orthorhombic Hf2FeSi [Pmmn] by r2SCAN+rVV10 (remark: doubtful: it includes the strain energy of another functional's geometry) -> ΔE relative to Cmcm 29.03 meV atom⁻¹
V2Pd3 [I4/mmm], -3% uniaxial strain along [110] by PET-MAD-S 1.6 (machine-learned potential) -> mean atomic volume 14.0 Å³ per atom
monoclinic Na2LaYS4 [P2/m] by BLYP -> computed direct gap Eg,dir 2.433 eV
C3H12GaN [R3m] by SCAN+rVV10 -> mean atomic volume 8.9 Å³ per atom [observed: volume 9.78 Å³/atom (150 K, diffraction)]